| formula | space group | system | theory | r2SCAN BTE lattice thermal conductivity along c at room temperature [W/m·K] | experiment |
|---|---|---|---|---|---|
| ZnZrN2 | Pna21 | temperature: 300, grain: 20 | DFT (r2SCAN) | 16.37 | - |
| ZnBe3Te4 | I-42m | temperature: 300 | r2SCAN+rVV10 | 21.30 | - |
| Sc2O3 | R-3c | temperature: 300 | DFT (r2SCAN) | 15.71 | Sc2O3 (Ia-3): thermal conductivity 16.5 W/(m K) (295 K) |
| Hf2ZrN4 | Pnma | temperature: 300 | DFT (r2SCAN) | 4.01 | - |
| Ag2BeSnTe4 | I-4 | temperature: 300 | DFT (r2SCAN) | 1.67 | - |
| Mg2CdTe3 | Imm2 | temperature: 300 | r2SCAN+rVV10 | 5.15 | - |
| MgZnS2 | Pna2_1 | temperature: 300 | DFT (r2SCAN) | 13.45 | - |
| Cu4TiSe4 | P-43m | temperature: 300 | DFT (r2SCAN) | 3.37 | - |
| Sr2ScNbO6 | P21/c | temperature: 300 | DFT (r2SCAN) | 3.21 | - |
| Mg3In2Se6 | C2/m | temperature: 300 | DFT (r2SCAN) | 1.35 | - |
| Ti(CO3)2 | Pa-3 | temperature: 300 | DFT (r2SCAN) | 1.32 | - |
| AgIn2AsTe2 | Cc | temperature: 300 | r2SCAN+rVV10 | 2.10 | - |